When Nb₃Rh (Fm-3m, #225) is calculated with PBEsol, the V/N is 16.3 A^3/atom. In experiments on Nb3Rh (Pm-3n), the volume is 16.73 Å³/atom (diffraction).
When MgZnSe₂ (Pmc2₁, #26) is calculated with LDA, the V/N is 23.4 A^3/atom.
When Li2Te (P4/nmm) is calculated with LDA, the V/N is 20.0 A^3/atom. Measurements on Li2Te (Fm-3m) find a volume of 22.93 Å³/atom (diffraction).
We ran r2SCAN on Cs4AgI3 (Cmmm) (at 2 GPa) and found that its V/N is 49.8 A^3/atom.
We ran PET-OMAD-S (machine-learned potential) on Ti₂VMoN₂ (Imm2, #44) and found that its V/N is 11.6 A^3/atom.
When BaIr (R-3m, #166) is calculated with HSE06, the V/N is 36.4 A^3/atom.
When TiSn₃O₈ (Immm, #71) is calculated with PBEsol, the V/N is 11.7 A^3/atom.
When Li₃YSc₂S₃Te₃ (P31m, #157) is calculated with r2SCAN, the V/N is 24.8 A^3/atom.
When Bi₂CrInO₆ (R3, #146) is calculated with PBEsol, the V/N is 13.0 A^3/atom.
When YGaP₂ (P-4m2, #115) is calculated with PBEsol, the V/N is 25.0 A^3/atom.
When MoSi2-type Ti₂Pd (-3% biaxial strain in the (100) plane) is calculated with r2SCAN, the V/N is 15.4 A^3/atom. As measured, unstrained Ti2Pd (I4/mmm) has a volume of 16.00 Å³/atom (diffraction).
We ran r2SCAN+SOC on Zr₂AgAl (P4/mmm, #123) (+1.5% uniaxial strain along [110]) and found that its V/N is 19.5 A^3/atom.
We ran r2SCAN on Cs2MnCl5Br (I4mm) and found that its V/N is 30.9 A^3/atom.
When PtCu (Pmma) is calculated with r2SCAN, the V/N is 13.4 A^3/atom.
When K₂PtO₂ (Cmc2₁, #36) is calculated with SevenNet-0 (machine-learned potential), the V/N is 17.7 A^3/atom.
When Ge₂STe (Cm, #8) (+1% biaxial strain in the (100) plane) is calculated with LDA, the V/N is 22.5 A^3/atom.